Rb3Cu8Se6 (C2/m): theory against experiment

Band gap. Measurements give 0 eV (metallic, no gap). Calculations give 0.00 eV with r2SCAN+rVV10, 0.00 eV with r²SCAN and 0.00 eV with GGA-PBE.

Volume. Experiment gives 21.53 Å³/atom (diffraction). Calculations give 21.95 Å³/atom with GGA-PBE, 21.24 Å³/atom with r²SCAN and 20.7 Å³/atom with r2SCAN+rVV10.